LaCuO3 (space group R-3c), neutral Cu vacancy, 40-atom cell, from the pure elements
functional: PET-OMat-S (machine-learned potential)
E_f: 2.52 eV

Co4FeTi (space group F-43m), Au_Co center, 1 in 16
functional: PBEsol+DMFT
largest paramagnetic-state d-shell local moment at long times: 2.541 μB
max. instantaneous d moment: 2.755 μB

RhRuSr2Ge2 (space group P-4m2), neutral Rh_Ge center, 24-atom cell
functional: HISS
DOS near E_F (about ±0.4 eV): 0.325 states/eV per atom

CoIr2Sc3(10-10) surface (space group P-3m1), 3.9 Å film
functional: r²SCAN
DOS near E_F (about ±0.2 eV): 0.745 states/eV per atom
DOS spin polarization near E_F: -14.69 %
maximum atom-resolved spin moment: 1.745 μB

PdCoSb4 (space group P21/c)
functional: r2SCAN+rVV10
mean atomic volume: 21.3 Å³/atom

SnAu2(100) surface (space group I4/mmm), 13.0 Å film
functional: HSE
remark: doubtful: it includes the strain energy of another functional's geometry
γ_surf: 0.68 J/m²

SnCuCa (space group Pnma), As_Sn center, 1 in 8
functional: r²SCAN
substitutional energy: -0.87 eV

Ca5Si2Bi (space group Fmmm), neutral Bi_Ca center (9-fold site), 32-atom cell
functional: r²SCAN
DOS near E_F (about ±0.4 eV): 0.289 states/eV per atom

W4V2CN5 (space group P3m1)
functional: GGA-PBEsol
heat of formation: -0.63 eV/atom

La3NTe3 (space group C2/m), P_Te center (next to 5 La and 1 Te), 5.56% P
functional: BEEF-vdW
net spin magnetisation per cell: 0.997 μB
maximum atom-resolved spin moment: 0.196 μB

Sn3TiS7Te (space group P3m1), Se_S center (site 2 of 7), 1 in 21
functional: r²SCAN
DOS near E_F (about ±0.4 eV): 0.269 states/eV per atom

Ga2AlSb3 (space group Pmm2), Mg substituting for Ga (site 2 of 3), 25% Mg
functional: WC
theoretical energy gap between occupied and unoccupied states: 0.000 eV

YTi2Rh2 (space group I4/mmm), (100) surface, 8.4 Å film
functional: TM
remark: doubtful: it includes the strain energy of another functional's geometry
γ_surf: 2.01 J/m²

AlCu8, (100)-oriented film, about 8 Å thick ({110} on the underlying cubic axes), with Ni for the outermost Cu
functional: SOGGA
remark: doubtful
DOS near E_F (about ±0.2 eV): 0.820 states/eV per atom

alpha-MoO3 (space group Pnma), Li substituting for Mo, 12.5% Li
functional: SCAN0
remark: doubtful
theoretical max. energy gap near E_F: 2.591 eV
lab value: undoped MoO3 (orthorhombic alpha-MoO3, Pnma): band gap = 3.2 eV

Sn2Zn2Sr3(100) surface (space group Immm), 11.4 Å film
functional: GGA-PBEsol
work function: 3.29 eV

Ru8SiGe7 (space group R3)
functional: MACE-MPA-0 (machine-learned potential)
Voigt–Reuss–Hill shear modulus: 89.55 GPa
Hill Young's modulus E_H: 228.9 GPa
maximum zone-centre phonon frequency ω_max of the modelled cell: 385.4 cm⁻¹
mixing energy relative to RuSi and RuGe in the P213 structure: 2.831 meV atom⁻¹
Poisson's ratio (Voigt–Reuss–Hill average): 0.278
longitudinal sound velocity v_l (polycrystalline): 5.492 km s⁻¹

Co6MoTi (space group P4/mmm), neutral Ti_Co center (next to 8 Co and 4 Ti), 32-atom cell, from the pure elements
functional: r²SCAN
E_f: 0.12 eV

Y3TaO7 (space group P-1)
functional: GGA-PBEsol
theoretical max. energy gap near E_F: 3.663 eV
theoretical energy gap between occupied and unoccupied states: 3.663 eV

Sr3SSe2 (space group Immm)
functional: MACE-MPA-0+D3(BJ) (machine-learned potential)
K_0: 47 GPa

AlPtLaO6 (space group P312), neutral v_O center, 27-atom cell
functional: r²SCAN
DOS near E_F (about ±0.4 eV): 0.581 states/eV per atom

4Hb-tantalum diselenide (space group P63/mmc), Al_Ta center (site 1 of 2), 1 in 12
functional: r2SCAN+D3(BJ)
DOS near E_F (about ±0.4 eV): 0.506 states/eV per atom

LaSr2Te3 (space group P-3m1)
functional: GGA-PBEsol
remark: without LO-TO splitting
ω_max(Γ): 150 cm⁻¹

Zr5Mg4 (space group I4/mmm)
functional: r²SCAN
a: 9.505 Å
c-axis lattice parameter: 4.472 Å
crystal density: 4.549 g/cm³
average nearest-neighbor distance ⟨d_NN⟩: 3.110 Å
min. internuclear distance: 3.106 Å

NbMo6 (space group R-3m), (0001) surface, 19.1 Å film
functional: LDA
remark: doubtful: it includes the strain energy of another functional's geometry
γ_surf: 3.61 J/m²

PtTa(101) surface (space group P4/mmm), 9.2 Å film
functional: MACE-MPA-0 (machine-learned potential)
γ_surf: 2.04 J/m²

GdAgCu4 (space group F-43m), Mn substituting for Cu, 1 in 16
functional: GGA-PBEsol
a: 7.071 Å
⟨d_NN⟩ (dopant site, 6-fold coordination): 2.500 Å
atomic volume change ΔΩ/Ω_0: 0.749 %

SnTi4C2Se (space group P-6m2)
functional: GGA-PBEsol
stiffness matrix element C33: 302.4 GPa
stiffness matrix element C44: 122.5 GPa
Poisson's ratio (Voigt–Reuss–Hill average): 0.215
longitudinal sound velocity v_l (polycrystalline): 7.022 km s⁻¹
polycrystalline transverse sound velocity: 4.231 km s⁻¹
θ_D^el: 580.6 K

ordered NiGe0.25Si0.75 (space group Pmn21)
functional: HSE
remark: doubtful: it includes the strain energy of another functional's geometry
heat of formation: -0.47 eV/atom

Ga2ZnPdSc4(11-20) surface (space group R-3m), 9.3 Å film
functional: r²SCAN
average nearest-neighbor distance ⟨d_NN⟩: 2.777 Å
slab thickness between the outermost nuclei: 7.296 Å
min. internuclear distance: 2.643 Å

Hf3Sc2N4(10-11) surface (space group P-3m1), 10.8 Å film
functional: r²SCAN
average nearest-neighbor distance ⟨d_NN⟩: 2.163 Å
slab thickness between the outermost nuclei: 10.28 Å
min. internuclear distance: 1.994 Å

PdNaKS2 (space group Cmc21)
functional: GGA-PBEsol
heat of formation: -0.90 eV/atom